Formula  Symmetry  Case  Functional  Result  observed
zinc blende gallium(III) arsenide  -  under biaxial strain of +1.5% in the (001) plane  bond-order (force field)  volume 23.1 A^3/atom  unstrained GaAs (F-43m): volume = 22.59 Å³/atom (diffraction)
cadmium(II) fluoride  No. 136  under biaxial strain of +2.4% in the (001) plane, other dimensions fixed  PBE0@PBE  theoretical electronic band gap 5.70 eV  unstrained CdF2 (cubic fluorite, Fm-3m): band gap = 8.0 eV